HSE06@PBE gives a (010) slab of orthorhombic Ga2InAs3 [Cmc2_1] (7.1 Å thin film) a calculated minimum vertical band gap of 1.691 eV.
vdW-DF-cx predicts that P-copper tungsten sulfide has a calculated minimum vertical band gap of 1.672 eV.
LDA (VWN) gives skippenite (Bi2Se2Te) [R-3m] a calculated minimum vertical band gap of 0.591 eV. As measured, Bi2Se2Te (alloy, R-3m) has a band gap of 0.25 eV (ARPES at 10-80 K).
PBEsol gives Zn5S2Se2Te [Imm2] a calculated minimum vertical band gap of 1.083 eV.
optB88-vdW predicts that a 2D sheet of monoclinic antimony(III) bromide [C2/m] (layer count 4) has a calculated minimum vertical band gap of 2.209 eV.
HSE06@PBE gives diamond cubic Si [Fd-3m] a calculated minimum vertical band gap of 3.299 eV. As measured, it has a smallest direct gap of 3.29 eV (single crystal, 300 K, low-field Schottky-barrier electroreflectance).
HSE06 gives a (11-20) slab of rhombohedral ordered Mg2Si0.5Ge0.5 [R-3m] (9.0 Å thin film) a calculated minimum vertical band gap of 0.943 eV.
HSE06@PBE gives a (11-20) slab of trigonal AlIn2Sb3 [P3m1] (6.8 Å thin film) a calculated minimum vertical band gap of 0.974 eV.
AM05 gives stishovite (SiO2) [P42/mnm] a calculated minimum vertical band gap of 5.023 eV. In experiments on SiO2 (P42/mnm), the optical gap is 8.75 eV (single crystal, 290 K, optical absorption threshold).
PBE predicts that the (11-20) surface of TiSiC2 [P63mc] (6.4 Å film) has a calculated minimum vertical band gap of 0.876 eV.
PBE0@PBE predicts that a (11-20) slab of CuPt-ordered GaP0.5As0.5 (4.0 Å thin film) has a calculated minimum vertical band gap of 3.306 eV. Measurements on GaP0.5As0.5 (alloy, F-43m) find a smallest direct gap of 2.04 eV (polycrystal, 1e+17 carriers per cm³, 300 K, electroreflectance).
PBEsol predicts that a (100) slab of tetragonal LaSi2NbO8 [I-4m2] (6.9 Å thin film) has a calculated minimum vertical band gap of 2.690 eV.
PBEsol predicts that CoAs2 [P21/c] has a calculated minimum vertical band gap of 0.269 eV. Experiment gives CoAs2 (P21/c) a band gap of 0.35 eV (thermal gap, approximate).
PBE+D3(BJ) gives a 2D sheet of hexagonal hafnium(IV) sulfide [P6_3mc] (layer count 4) a calculated minimum vertical band gap of 1.894 eV.
PBEsol predicts that zircon-type yttrium orthoarsenate [I4_1/amd] has a calculated minimum vertical band gap of 3.831 eV.
HSE06 predicts that wakefieldite (yttrium vanadate) has a calculated minimum vertical band gap of 4.464 eV. Measurements on it find a band gap of 3.5 eV (host of activated phosphor).
HSE06 predicts that a (010) slab of orthorhombic TiGeO4 [Cmmm] (16.3 Å thin film) has a calculated minimum vertical band gap of 2.569 eV.
r²SCAN+D3(BJ) gives a (100)-cut slab of AlGaO3 (ca. 12 Å thick, in the ordered crystal's own setting) a calculated minimum vertical band gap of 3.857 eV.
HSE06@PBE predicts that a (010) slab of orthorhombic lead difluoride (7.7 Å thin film) has a calculated minimum vertical band gap of 5.740 eV. Measurements on bulk PbF2 (CaF2 type, Fm-3m) find a band gap of 5.0 eV (approximate).
HSE06 gives a (11-20)-cut slab of SnMgCTe (thickness t ≈ 8 Å (ordered-cell indices), Se substitution at the outermost Te sites) a calculated minimum vertical band gap of 0.455 eV.
LDA predicts that the (110) surface of antifluorite Mg2Sn [Fm-3m] (9.5 Å film) has a calculated minimum vertical band gap of 0.296 eV. Experimentally, bulk Mg2Sn (Fm-3m) has a smallest direct gap of 1.2 eV.
PBE0@PBE predicts that monoclinic LaBa2SbO6 [C2/m] has a calculated minimum vertical band gap of 6.625 eV.
HSE06@PBE predicts that monoclinic SnHfO4 [P2_1/c] has a calculated minimum vertical band gap of 4.353 eV.
HSE06@PBE gives a (11-20) slab of rhombohedral ordered Mg0.5Zn0.5Se [R3m] (6.1 Å thin film) a calculated minimum vertical band gap of 3.320 eV.
r2SCAN gives Si2CGe [Pmn21] (remark: doubtful: the gap is so narrow that the bands may be crossed or inverted) a calculated minimum vertical band gap of 0.190 eV.
RPBE predicts that the (10-10) surface of 2H-SiC [P63mc] (10.7 Å film, hydrogen-capped) has a calculated minimum vertical band gap of 3.069 eV. As measured, bulk SiC (cubic, F-43m) has a smallest direct gap of 6.0 eV (300 K).
HSE06+D3(BJ)-ATM gives a (11-20) slab of rhombohedral ordered InAs0.5Sb0.5 [R3m] (11.2 Å thin film) a calculated minimum vertical band gap of 1.143 eV. As measured, InAs0.5Sb0.5 (alloy, zinc blende, F-43m) has a band gap of 0.11 eV (film, 5 K, magneto-infrared transmission).
HSE06@PBE gives ilmenite sodium metaantimonate [R-3] a calculated minimum vertical band gap of 4.862 eV. In the lab, NaSbO3 (R-3) shows a band gap of 3.6 eV (ilmenite).
HSE06@PBE predicts that a (11-20) slab of trigonal Al2InN3 [P3m1] (4.9 Å thin film) has a calculated minimum vertical band gap of 1.847 eV.
SCAN predicts that a (0001) slab of hexagonal ordered Si0.5Ge0.5 [P-6m2] (19.4 Å thick hydrogen-passivated film) has a calculated minimum vertical band gap of 0.992 eV.
RPBE predicts that trigonal potassium germanium fluoride has a calculated minimum vertical band gap of 6.293 eV.
RPBE predicts that a (010) slab of monoclinic zinc germanium dinitride [P2_1/c] (15.9 Å thin film) has a calculated minimum vertical band gap of 1.697 eV. In the lab, bulk ZnGeN2 (Pna21) shows a band gap of 3.3 eV (approximate value).